Benchmark for SmMn2Si2 (I4/mmm)

Lattice constant a. Calculations give 3.878 Å with GGA-PBEsol. In the lab it is 3.973 Å (tetragonal ThCr2Si2-type, 300 K, powder XRD) and 3.99 Å (ThCr2Si2 type, polycrystal, X-ray diffraction).

Lattice constant c. Calculations give 10.4 Å with GGA-PBEsol. Experiment gives 10.51 Å (X-ray diffraction) and 10.509 Å (ThCr2Si2 type, polycrystal, X-ray diffraction).